compound  symmetry  case  observed  method  remark  calculated bandgap [eV]
WMoSe3Te  -  sheet  -  HSE06@PBE  -  1.93
I2NbO  C2  freestanding sheet, layer count 2  I2NbO (C2): optical gap = 1.74 eV (nanostructure, 100 nm, optical absorption)  r2SCAN+D3(BJ)  -  1.14
LiFeAs  P4/nmm  -  -  PBE  doubtful  0.00
GaAlAsSb  P3m1  -  -  WC  -  0.27